Calculated properties

monoclinic ZrNb$_4$ [C2/m] by vdW-DF-cx => calculated bandgap 0.0 eV
B2 MnPd, biaxial ε$_∥$ = +2.4%, (001) plane by PBEsol+DMFT (remark: not the ground state) => calculated bandgap 0.0 eV [experiment: unstrained MnPd (P4/mmm): band gap 0 eV (metallic, no gap)]
monoclinic ZrMnO$_4$ [P2$_1$/c], at 1.5 gigapascals by AK13 => calculated bandgap 1.3 eV
monoclinic Pd$_8$AuGe$_2$ [C2/m], biaxial ε$_∥$ = -3%, (001) plane by PBEsol => calculated bandgap 0.0 eV
tetragonal Hf$_4$VC$_2$N$_3$ [I4mm] by OFR2 => calculated bandgap 0.0 eV
beta-gallium oxide by HSE06@PBE => calculated bandgap 4.0 eV [experiment: band gap 4.7 eV (beta (monoclinic), XPS O 1s energy loss)]
tetragonal strontium peroxide (SrO$_2$) [I4/mmm] by WC => calculated bandgap 2.8 eV
Y4SeTe5 [C2/m] by optB88-vdW => calculated bandgap 0.0 eV
monoclinic C$_{12}$H$_{32}$N$_2$Se$_9$ [C2] by HSE06+D3(BJ) => calculated bandgap 2.6 eV
orthorhombic InB$_3$N$_2$P$_2$ [Pmm2], biaxial ε$_∥$ = -1.5%, (010) plane by LDA => calculated bandgap 0.0 eV
Ca3WO6 [P21/c], at 4.5 GPa by RS-DDH => calculated bandgap 5.4 eV [experiment: Ca3WO6 (P21/c) at ambient pressure: band gap 3.6 eV (powder, diffuse reflectance)]
monoclinic Ga$_3$SbSe$_2$Te$_4$ [Pm] by r2SCAN+D3(BJ) => calculated bandgap 0.5 eV
trigonal CsCuGeF$_6$ [P312] by HSE06 => calculated bandgap 3.2 eV
r-boron nitride, applied [1$\bar{1}$00]–[11$\bar{2}$0] shear of +1.5% by LDA => calculated bandgap 3.9 eV [experiment: unstrained BN (3-layer polytype, R3m): optical gap 5.95 eV (8 K, micro-photoluminescence)]
orthorhombic Zr$_2$I$_5$Cl [Amm2] by B3LYP => calculated bandgap 0.9 eV
monoclinic AsS$_2$ [C2] by HSE06+D3 => calculated bandgap 2.7 eV
orthorhombic In$_4$GaB$_2$P$_7$ [Imm2] by LDA => calculated bandgap 0.2 eV
Ti$_2$GaN MAX phase, +1.6% [1$\bar{1}$00] uniaxial strain, lateral dimensions fixed by r²SCAN => calculated bandgap 0.0 eV
monoclinic Ag$_2$HfSe$_3$ [C2/m] by r²SCAN => calculated bandgap 1.0 eV
CoNi4Au3 [Cmmm] by PBEsol+DMFT => calculated bandgap 0.0 eV
rhombohedral CaCu$_4$As$_2$ [R$\bar{3}$m], applied [11$\bar{2}$0]–[1$\bar{1}$00] shear of +1.2% by WC => calculated bandgap 0.0 eV
triclinic C$_{26}$H$_{12}$S$_8$ [P$\bar{1}$], at 2 gigapascals by HSE06+D3(BJ) => calculated bandgap 1.8 eV
tetragonal KAlTe$_2$ [P4$_2$/m] by HSE06 => calculated bandgap 2.7 eV
monoclinic Pb$_4$SSe$_3$ [C2/m] by HSE06 => calculated bandgap 0.8 eV
rhombohedral RbLaO$_2$ [R$\bar{3}$m] by HSE06 => calculated bandgap 4.8 eV
BaSr2O3 [C2/m] by RS-DDH+SOC => calculated bandgap 5.1 eV
trigonal Mg$_3$Pb$_3$Se$_5$Te [P3m1] by HSE06 => calculated bandgap 1.5 eV
orthorhombic MnAu$_5$ [Cmmm] by BEEF-vdW => calculated bandgap 0.0 eV
rhombohedral Cd$_4$STe$_3$ [R3m] by HSEsol => calculated bandgap 1.0 eV
ZrRuCoGa [F-43m] by HSE06 (remark: doubtful) => calculated bandgap 0.4 eV
Ni2CuIn5 [Imm2], at 8 GPa by r²SCAN => calculated bandgap 0.0 eV
orthorhombic V$_2$Se$_5$ [Pmmn] by B3PW91 => calculated bandgap 1.3 eV